C10H8Cl2Cu2N2 (P-1): calculated and measured properties

Volume
- calculated, HSE06+D3(BJ): 11.28 Å³/atom
- calculated, r2SCAN+rVV10: 11.08 Å³/atom
- calculated, r2SCAN+D3(BJ): 11.13 Å³/atom
- calculated, rVV10: 11.32 Å³/atom
- lab: 11.92 Å³/atom (293 K, diffraction)